* GaIr2Mg (Fm-3m, #225): PBEsol lowest optical phonon at the zone centre (negative if imaginary) 139.9 cm⁻¹
* AsCa2Rh3 (R-3m, #166), (0001) plane strained biaxially by +1%, remaining dimensions unchanged: PET-OMAD-S (machine-learned potential) lowest optical phonon at the zone centre (negative if imaginary) 92.32 cm⁻¹
* LiRhS2 (P-3m1, #164): PBEsol (remark: doubtful) static permittivity 19.0
* CdSe2Zn (Pmc21, #26): PBEsol (remark: without LO-TO splitting) top optical phonon 217 cm-1
* Ge3N4 (I-43d): r2SCAN+D3(BJ) volume 11.2 Å³/atom
* At4La3Se3TeY (Cm, #8): rVV10 volume 39.4 Å³/atom
* CdMgP4Si2 (I-4, #82): HSE06 theoretical smallest direct gap 2.111 eV
* NaS2Tl (R-3m, #166): BEEF-vdW theoretical band gap 0.72 eV
* As5Ga3In3P (Pmm2, #25): HSE06 energy of formation -0.39 eV/atom
* CNTi2 (Pmma, #51): PBEsol density of states within about 0.2 eV of the Fermi level 0.417 states/eV per atom
* AlSn3Cu2 (Fmm2), -3.6% uniaxial strain along [010]: HSE06 (remark: doubtful: this method may have relaxed the cell to another structure than the given one) lowest optical phonon at the zone centre (negative if imaginary) 67.71 cm⁻¹
* Mo6NbTa2 (P-31m, #162): r2SCAN density 11.66 g/cm³, mean distance to the nearest neighbour 2.755 Å, lattice constant a 7.811 Å, lattice constant c 2.778 Å, mean distance from the Nb site to its 14 nearest neighbours 2.949 Å
* NiSn (P63/mmc): r2SCAN (remark: without LO-TO splitting) top optical phonon 258 cm-1
* AgAl4Pd5 (P4/mmm, #123): PBEsol lowest optical phonon at the zone centre (negative if imaginary) 61.55 cm⁻¹, resistivity from phonons at 300 K (in the basal plane) 7.554 μΩ cm, resistivity from phonons at 300 K (along c) 8.561 μΩ cm, electron-phonon coupling constant λ 0.344, electrons' mean free path at 300 K 15.37 nm
* CuPt (Pm-3m, #221): EAM (force field) volume 12.5 Å³/atom
* F6GaY (Fm-3m, #225), under biaxial strain of -1% in the (001) plane: PBEsol (remark: without LO-TO splitting) top optical phonon 659 cm-1
* Ga4P4SZn (R3m, #160), under biaxial strain of +1.5% in the (11-20) plane: MACE-MPA-0 (machine-learned potential) energy relative to the unstrained cell 4.252 meV/atom, mean in-plane stress, positive in tension 2.163 GPa
* LaCoP (I41md): PET-OMat-S (machine-learned potential) lowest optical phonon at the zone centre (negative if imaginary) 84.56 cm⁻¹
* CaGaSrZn (F-43m, #216), fixed SrCaMgGa cell: PBEsol mean distance to the nearest neighbour 3.330 Å, mean distance from the Zn site to its 8 nearest neighbours 3.330 Å
* B20 NiSi (P213): LDA (remark: doubtful: the average over energy may be far from the value at the Fermi level itself, and can even change the other way) density of states within about 0.2 eV of the Fermi level 0.322 states/eV per atom
* F6KLiPd (P312, #149): PBEsol lowest optical phonon at the zone centre (negative if imaginary) 86.10 cm⁻¹, mean electronic relative permittivity 2.312, long-wavelength refractive index (mean over directions) 1.521, birefringence (extraordinary less ordinary index) -0.079
* CaCu2Si2N (Fmmm): HSE06 theoretical band gap 0.00 eV
* NbO4Sc (I41/a, #88), fixed LuNbO4 cell: HSE06 theoretical band gap 4.98 eV; vs measured: unstrained NbO4Sc (monoclinic wolframite-type, P2/c): band gap = 4.8 eV (powder, UV-vis diffuse reflectance)
* TaCu3 (Pm-3m): PBEsol energy of formation 0.35 eV/atom
* AsCa2N3 (Cmc21, #36): PBEsol energy of formation -0.72 eV/atom
* NaNbSe3 (R-3): PBEsol (remark: without LO-TO splitting) top optical phonon 268 cm-1
* rhombohedral Sb, under biaxial strain of +3% in the (10-10) plane: PBEsol lowest optical phonon at the zone centre (negative if imaginary) 85.55 cm⁻¹
* La2Ni3Sn (P-6m2, #187), fixed La2Ni3Ge cell: HSE06 density of states within about 0.2 eV of the Fermi level 0.513 states/eV per atom
* HfO4Zr (I-4m2, #119), under 2.5 GPa: PBEsol theoretical smallest direct gap 4.276 eV
* Li3As (Pm-3n), on the lattice of Li3P: PBEsol mean distance to the nearest neighbour 2.429 Å, mean distance from the As site to its 12 nearest neighbours 2.637 Å
* AgCuGeHgSe4 (I-4, #82), under biaxial strain of -0.5% in the (100) plane: N12 theoretical band gap 0.00 eV
* AuBaSi (P-6m2, #187): rSCAN volume 27.2 Å³/atom